Computed values

| Compound | Space group | Case | Theory | Remark | Result | lab value |
|---|---|---|---|---|---|---|
| PbB2S4 | I422 | on the lattice of PbB2Se4 | TASK | doubtful | average electron effective mass 0.57 mₑ | - |
| V6C3B | #146 | in the unit cell of V6C3N | vdW-DF-C09 | - | DOS near EF (about ±0.2 eV) 0.523 states/eV per atom | - |
| HfPd2In | P4/mmm | - | HSE12s | - | computed Eg 0.00 eV | HfPd2In (Heusler, Fm-3m): band gap = 0 eV (a metal, no gap) |
| CdClI | #11 | +2.4% uniaxial strain parallel to [001] | LDA | doubtful: it relaxed to a cell whose proportions differ from the given one's by over 8% | volume 27.7 Å³ per atom | - |
| NaCa2Fe2N3 | #9 | - | r2SCAN | - | average Ca-site bond length (5 nearest neighbors) 2.591 Å | - |
| Cs2ZnSi | #63 | under biaxial strain of -1% in the (001) plane | BEEF-vdW | - | directional harmonic mean hole mass ⟨1/mh*⟩⁻¹ 0.648 mₑ; elastic strain energy 0.678 meV atom⁻¹; mean in-plane normal stress in the tension-positive convention -0.230 GPa | - |
| KMgBiI6 | #149 | under biaxial strain of +0.5% in the (0001) plane | r2SCAN | - | volume 44.5 Å³ per atom | - |
| V5W2 | #166 | in the unit cell of Ta5W2 | r2SCAN | - | computed Eg 0.00 eV | - |
| MgHgCdSe3 | #156 | - | PBE0@PBE | - | computed Eg 1.74 eV | - |
| MgY2SiN4 | #121 | - | SevenNet-0 (machine-learned potential) | - | arithmetic mean of the Voigt and Reuss shear moduli 40.98 GPa; VRH-averaged elastic modulus E 110.4 GPa; elastic constant C11 175.9 GPa; elastic constant C12 98.29 GPa; elastic constant C13 101.3 GPa; elastic constant C33 138.0 GPa | - |
| Ta3Ag | #65 | external pressure of 8 GPa | PBEsol | - | isotropic aggregate VS 2.063 km s⁻¹; Debye temperature (elastic) 270.5 K | - |
| W2VSnS8 | #44 | under biaxial strain of -1.5% in the (010) plane | rVV10 | - | DOS near EF (about ±0.4 eV) 0.266 states/eV per atom; spin polarization P close to the Fermi level 25.78 %; largest atomic spin magnetic moment 1.050 μ_B; elastic strain energy 5.899 meV atom⁻¹; mean in-plane normal stress in the tension-positive convention -3.235 GPa | - |
| LaPdCuZn | #160 | under biaxial strain of -1.5% in the (0001) plane | mBEEF | - | DOS near EF (about ±0.2 eV) 0.575 states/eV per atom; mean Fermi velocity ⟨vF⟩ 5.240 10⁵ m/s | - |
| ordered Cu5Al0.5In0.5 | #189 | under biaxial strain of -1% in the (0001) plane | r2SCAN | - | lattice parameter a 4.464 Å; cell length c 8.558 Å; density 8.738 g/cm^3; mean distance to the closest neighbouring atom 2.553 Å; minimum first-shell coordination distance d_min of Cu 2.541 Å; d_max from Cu to its first coordination shell 2.683 Å | - |
| Ti2Co4CuRh | P4/mmm | at 7.5 GPa | PBEsol | - | DOS near EF (about ±0.4 eV) 1.013 states/eV per atom; spin polarization P close to the Fermi level -17.79 %; largest atomic spin magnetic moment 0.582 μ_B | - |
| hexagonal close-packed Ru | - | -1.5% uniaxial strain parallel to [11-20] | SevenNet-0 (machine-learned potential) | - | volume 13.9 Å³ per atom | unstrained Ru (P63/mmc): volume = 13.57 Å³/atom (diffraction) |